Simulation summary

compound & symmetry & case & theory & heat of formation [eV atom⁻¹] & lab value \\
\hline
Ba2NiPoO6 & Fm-3m & - & PBE0 & -1.8 & - \\
Er2Si2O7 & P21/c & - & HSE06 & -3.4 & - \\
KLuHf2O6 (potassium lutetium hafnium oxide) & Pmc21 & - & PBE & -3.2 & - \\
LiPdBe intermetallic & P4mm & - & r2SCAN & -0.4 & - \\
Ba2Pd4GaSn intermetallic & Pmm2 & - & r2SCAN+rVV10 & -0.7 & - \\
Bi2O5 & C2/c & no spin & PBE & -0.6 & - \\
MoBeB (molybdenum beryllium boride) & P-6m2 & - & r2SCAN & -0.4 & - \\
KSc2Se6 (potassium scandium selenide) & Immm & - & r2SCAN+rVV10 & -1.3 & - \\
CaGeSi & P3m1 & - & r2SCAN & -0.5 & - \\
YAuSn & R3m & - & r2SCAN+rVV10 & -0.9 & - \\
Na5NiO2(CO3) & Pmm2 & - & r2SCAN & -1.5 & - \\
Al2Nb6O11 (aluminum niobium oxide) & P-3m1 & - & PBE & -2.5 & - \\
Bi2B3O6(BO3) & C2 & - & r2SCAN+rVV10 & -2.2 & - \\
Bi3Sb & R3m & - & r2SCAN+rVV10 & 0.0 & - \\
Ta5Si3N & P63/mcm & - & PBE & -0.7 & - \\
LuNiO3 (lutetium nickel oxide) & P-1 & - & r2SCAN+U & -2.4 & - \\
VMnOsGe (vanadium manganese osmium germanide) & F-43m & - & r2SCAN & -0.2 & - \\
Mn3Ti3O8 (manganese titanium oxide) & R-3m & - & r2SCAN & -2.7 & - \\
Au5Sn & R32 & - & r2SCAN & 0.0 & formation enthalpy = -34.8 kJ/mol (ζ′, hcp) \\
LiPF6 & Fm-3m & - & PBE0 & -2.9 & LiPF6 (R-3): formation enthalpy = -2296 kJ/mol (298.15 K) \\
BiThTe (bismuth thorium telluride) & I4/mmm & - & PBE & -0.9 & - \\
Li3Ni4MnO8 (lithium nickel manganese oxide) & R-3m & - & r2SCAN & -1.6 & - \\
NaAlTe2 (sodium aluminum telluride) & Pna21 & - & PBE & -0.7 & - \\
cubic Mg2Ge & - & - & r2SCAN & -0.4 & formation enthalpy = -103 kJ/mol (least negative of the published measurements) \\
Pb4SeS3 & R-3m & - & r2SCAN+rVV10 & -0.7 & - \\
rhabdophane-type LaPO4 & - & - & r2SCAN & -3.3 & LaPO4 (monoclinic, P21/c): formation enthalpy = -1912.5 kJ/mol (298 K) \\
YMn2B2 (yttrium manganese boride) & I4/mmm & - & PBEsol & -0.4 & - \\
Ba2(ClO4)Cl3 & Pmn21 & - & r2SCAN & -1.7 & - \\
Cs2TlInF6 (cesium thallium indium fluoride) & Fm-3m & - & r2SCAN & -2.8 & - \\
Cs2Sr2U2O9 (cesium strontium uranium oxide) & P-3m1 & - & r2SCAN & -3.1 & - \\
BaBeSiO4 & F-43m & - & r2SCAN & -3.1 & - \\
RbAg2SbTe4 & I-42m & - & r2SCAN+rVV10 & -0.2 & - \\